Calculated properties

Zr$_{2}$SrBaO$_{6}$ (Imm2, orthorhombic)
functional: GGA-PBEsol
density: 5.896 g/cm3
mean nearest-neighbour (NN) spacing: 2.191 angstrom
lattice parameter a: 5.858 angstrom
unit-cell edge length b: 8.238 angstrom
lattice parameter c: 5.875 angstrom
average distance from the Zr site to its 6 nearest neighbors: 2.095 angstrom

ScYLa$_{2}$O$_{6}$ (Amm2, orthorhombic)
functional: GGA-PBEsol
atomic volume: 14.7 A^3/atom

BaSrRu2O6 (P4/mmm), -1.5% biaxial strain in the (100) plane
functional: GGA-PBEsol
lattice parameter c: 7.781 angstrom
density: 7.151 g/cm3
mean nearest-neighbour (NN) spacing: 2.113 angstrom
shortest Sr–neighbor distance in the first coordination shell: 2.687 angstrom
longest center-to-vertex distance in the Sr coordination polyhedron: 2.794 angstrom
lattice strain perpendicular to the (100) planes: 1.376 %

ReMo$_{2}$WTe$_{8}$ (Pmm2, orthorhombic)
functional: LDA
DOS near E$_{F}$ (about ±0.4 eV): 0.236 states/eV per atom

ZrSiO (P4/nmm)
functional: GGA-PBEsol
DOS near E$_{F}$ (about ±0.2 eV): 0.180 states/eV per atom
Voigt–Reuss–Hill shear modulus: 119.0 GPa
VRH Young's modulus: 294.3 GPa
elastic modulus C$_{11}$: 334.9 GPa
elastic modulus C$_{12}$: 118.3 GPa
elastic modulus C$_{13}$: 86.90 GPa

HfTa2NbN4 (P-6m2), P-6m2 order with 20% unlike pairs
functional: GGA-PBEsol
DOS near E$_{F}$ (about ±0.4 eV): 0.248 states/eV per atom
total energy minus that of the P3m1 configuration in which 20% of pairs are unlike: 3.349 meV atom⁻¹

MgCl$_{2}$ (Fm$\bar{3}$m, cubic)
functional: GW (G0W0 from PBE)
computed lowest direct band-gap energy E$_{dir}$: 5.997 eV
experiment: MgCl2 (R-3m): band gap 9.2 eV

YPt2 (Fd-3m)
functional: CHGNet 0.3.0 (machine-learned potential)
remark: without LO-TO splitting
highest optical phonon frequency at Γ: 187 cm^-1

GaAl3O6 (Cm)
functional: HSE06@PBE
computed bandgap: 5.11 eV
experiment: GaAl3O6 (alloy, R-3c): band gap 7.88 eV (film, XPS energy-loss onset)

NaBr$_{2}$F (P4/mmm, tetragonal)
functional: LDA
atomic volume: 21.8 A^3/atom

TiHfSr$_{2}$O$_{6}$ (P4/mmm, tetragonal), +1.5% biaxial strain in the (001) plane
functional: GGA-PBE
strain energy per atom: 6.200 meV atom⁻¹
average in-plane normal stress (+ tensile, − compressive): 5.095 GPa

ordered W$_{0.25}$Mo$_{0.75}$S$_{2}$ (Pmm2, orthorhombic), +2% biaxial strain in the (010) plane, other dimensions held
functional: PBE+D3(BJ)
computed lowest direct band-gap energy E$_{dir}$: 1.273 eV

ordered Ge$_{0.5}$Sn$_{0.5}$O (Pma2, orthorhombic)
functional: rev-vdW-DF2
atomic volume: 16.7 A^3/atom

rhombohedral Bi$_{2}$Se$_{3}$
functional: LDA
atomic volume: 27.0 A^3/atom
experiment: volume 28.38 Å³/atom (diffraction)

AlTi (P$\bar{6}$m2, hexagonal)
functional: SevenNet-0 (machine-learned potential)
atomic volume: 16.7 A^3/atom

VSeTe (P$\bar{3}$m1, trigonal)
functional: TPSS
density of states at the Fermi energy: 0.163 states/eV per atom
near-E$_{F}$ spin polarization: -56.00 %
largest atomic spin magnetic moment: 0.889 μB

ZnAu (Pm$\bar{3}$m, cubic), on the lattice of CuZn
functional: GGA-PBE
mean nearest-neighbour (NN) spacing: 2.563 angstrom
average distance from the Au site to its 8 nearest neighbors: 2.563 angstrom

Sn$_{5}$SSe$_{5}$Te$_{4}$ (P3m1, trigonal), on the lattice of Pt5SSe5Te4
functional: r2SCAN+rVV10
remark: doubtful: the average over energy may be far from the value at the Fermi level itself, and can even change the other way
DOS near E$_{F}$ (about ±0.4 eV): 0.304 states/eV per atom

Ti3NiSi4 (Pmm2)
functional: r²SCAN
DOS near E$_{F}$ (about ±0.2 eV): 0.507 states/eV per atom

Cs2MnW3O12 (R-3m)
functional: r²SCAN
largest atomic spin magnetic moment: 2.790 μB

Mg2Zn3O5 (Imm2), +3.6% biaxial strain in the (010) plane, other dimensions held
functional: GGA-PBEsol
mean nearest-neighbour (NN) spacing: 2.010 angstrom
shortest Zn–neighbor distance in the first coordination shell: 2.003 angstrom
longest center-to-vertex distance in the Zn coordination polyhedron: 2.037 angstrom

AlRu$_{2}$Ti (Fm$\bar{3}$m, cubic), on the lattice of TiNi2Al
functional: GGA-PBE
elastic modulus C$_{44}$: 126.8 GPa
Poisson's ratio from the Hill-averaged bulk and shear moduli: 0.325
longitudinal sound velocity v$_{l}$ (polycrystalline): 7.285 km/s
polycrystalline shear wave velocity: 3.712 km/s
elastic-constant Debye temperature T$_{D}$: 529.0 K

HSnPO$_{3}$, freestanding sheet, +1.5% uniaxial strain in its plane, at right angles to a shortest lattice vector
functional: r²SCAN
computed bandgap: 4.62 eV

CdCaF$_{4}$ (P4/mmm, tetragonal), +1.6% biaxial strain in the (100) plane, other dimensions held
functional: revPBE
computed bandgap: 4.13 eV